{"compound": "LiHgAsO4", "space_group": "I-4, #82", "method": "r²SCAN", "average volume per atom [Å3/atom]": 15}
{"compound": "LiPuPt", "space_group": "P6_3/mmc, #194", "method": "PBE", "average volume per atom [Å3/atom]": 19}
{"compound": "Sc2Ni3Sn2", "space_group": "P-4m2, #115", "method": "PBE", "average volume per atom [Å3/atom]": 17}
{"compound": "Rh3Pt2In6", "space_group": "P4/mmm, #123", "method": "PBE", "average volume per atom [Å3/atom]": 19}
{"compound": "ZnRh2O4", "space_group": "Fd-3m, #227", "method": "r²SCAN", "average volume per atom [Å3/atom]": 11, "experimental value": "volume 11.12 Å³/atom (diffraction)"}
{"compound": "K2Co2O5", "space_group": "C2/m", "method": "r2SCAN+rVV10", "average volume per atom [Å3/atom]": 16}
{"compound": "Ni2Ag15O3", "space_group": "P-3m1, #164", "method": "r²SCAN", "average volume per atom [Å3/atom]": 15}
{"compound": "LiBO2", "space_group": "P212121", "method": "r²SCAN", "average volume per atom [Å3/atom]": 7, "experimental value": "LiBO2 (P21/c): volume 9.26 Å³/atom (diffraction)"}
{"compound": "MoRuGe", "space_group": "Pnma, #62", "system": "no spin", "method": "r²SCAN", "average volume per atom [Å3/atom]": 15}
{"compound": "Hg2FeWO6", "space_group": "P1, #1", "method": "r2SCAN+U", "average volume per atom [Å3/atom]": 15}
{"compound": "MnPtO3", "space_group": "Pnma, #62", "method": "r2SCAN+rVV10", "average volume per atom [Å3/atom]": 11}
{"compound": "RbRhS2", "space_group": "R-3m, #166", "method": "PBE", "average volume per atom [Å3/atom]": 21}
{"compound": "Sr2MnReO6", "space_group": "R-3", "method": "r2SCAN+U", "average volume per atom [Å3/atom]": 13}
{"compound": "K2CuVSe4", "space_group": "Fddd, #70", "method": "PBE", "average volume per atom [Å3/atom]": 29, "experimental value": "volume 27.39 Å³/atom (293 K, diffraction)"}
{"compound": "Ti2AuZn", "space_group": "I4/mmm", "method": "r²SCAN", "average volume per atom [Å3/atom]": 16}
{"compound": "Li3AsF6", "space_group": "Fmm2", "method": "r²SCAN", "average volume per atom [Å3/atom]": 11}